Compound & Symmetry & System & measured & Method & Remark & Result \\
\hline
YInTe3 & P-3m1 & - & - & optB86b-vdW & - & atomic volume 35.9 Å³ per atom \\
KZn2F5 & Cmmm & - & - & r2SCAN & - & density ρ 4.29 g/cm³; cohesive energy per atom 3.73 eV atom⁻¹ \\
CdZn3Ti2O8 & C2 & - & - & r2SCAN & - & density ρ 5.47 g/cm³; E_hull (compound itself excluded from the hull) 80 meV atom⁻¹; cohesive energy per atom 4.93 eV atom⁻¹ \\
GeIBr & Pmmn & - & - & r²SCAN+D4 & - & density ρ 4.53 g/cm³ \\
ZrGa & I41/amd & - & - & PBEsol with the coupling to phonons & - & γ 3.12 mJ/(mol K²) \\
Tl2HgBr4 & P21 & - & - & r²SCAN+rVV10 & - & enthalpy of formation -0.76 eV atom⁻¹ \\
KLiO & P63/mmc & - & - & PBE & - & calculated minimum direct energy gap 2.56 eV \\
Na2PtCl6 & P21/c & - & - & r²SCAN+rVV10 & - & low-frequency dielectric constant 6.2 \\
Li2BaGeSe4 & I-42m & - & - & r²SCAN+rVV10 & - & calculated EP at the smallest direct gap 0.00 eV \\
LiAl7Si2N10 & P21 & - & - & the Wannier-Mott model (on r²SCAN's masses and permittivity) & by the Wannier-Mott model & calculated electron–hole binding energy counted in the optical gap E_opt 0.24 eV \\
ErTeI & Pmmn & - & - & vdW-DF-cx & 4f moments left out & net magnetization 0.00 μB/atom \\
L12 LuGa3 & - & - & - & r2SCAN & - & net magnetization 0.00 μB/atom \\
Mg2CdAs2 & P3m1 & - & - & r2SCAN & - & density ρ 4.75 g/cm³; E_hull (compound itself excluded from the hull) 33 meV atom⁻¹; cohesive energy per atom 2.60 eV atom⁻¹ \\
D022 TaNi3 & - & - & - & r2SCAN & - & density ρ 12.35 g/cm³; E_hull (compound itself excluded from the hull) -73 meV atom⁻¹; cohesive energy per atom 5.82 eV atom⁻¹; density of states at the Fermi level 0.36 per eV per atom \\
CaIn2Te4 & I-42m & - & - & HSE06 & - & calculated minimum direct energy gap 1.56 eV \\
TlBiTe2 & R-3m & - & - & rev-vdW-DF2 & - & enthalpy of formation -0.29 eV atom⁻¹ \\
Sc2WO6 & P-31m & - & - & DD-r²SCANH with spin-orbit coupling & - & calculated band gap 4.17 eV \\
Ruddlesden-Popper barium orthoplumbate & - & - & density 7.34 g/cm³ (tetragonal) & r²SCAN+rVV10 & - & density ρ 7.39 g/cm³; E_hull (compound itself excluded from the hull) -21 meV atom⁻¹; cohesive energy per atom 5.00 eV atom⁻¹ \\
thorium oxide selenide (ThOSe) & P4/nmm & - & - & a calculation of effective masses (r²SCAN on HSE06's structure, without spin-orbit coupling) & - & average effective mass of holes 0.49 m_0; DOS effective mass of electrons mde 0.55 m_0; electron effective mass in the lightest direction 0.40 m_0; heaviest principal electron mass 1.09 m_0; energy of the next band above the CBM at the same k-point, relative to the CBM 1.15 eV; DOS effective mass md* for holes 0.85 m_0 \\
demicheleite-(I) (bismuth thioiodide) & - & start: r²SCAN & smallest direct gap 1.63 eV (room-temperature photoluminescence peak) & G0W0@r²SCAN & - & minimum direct gap from r²SCAN-based G₀W₀ 2.71 eV; Eg,dir − Eg (G0W0 on r2SCAN) 0.02 eV \\
La2AlSiH3 & Pm & - & - & PBEsol & - & atomic volume 15.4 Å³ per atom \\
NaLiCa2Cl6 & R3 & - & - & a switching path (energies and Berry phases in r²SCAN) & - & intrinsic coercive field 15.0 MV/cm \\
BaW2TeO9 & P21 & - & - & HSE06 & - & calculated band gap 4.62 eV \\
LiCa2Pd3 & R-3m & - & - & PBEsol & - & atomic volume 18.1 Å³ per atom \\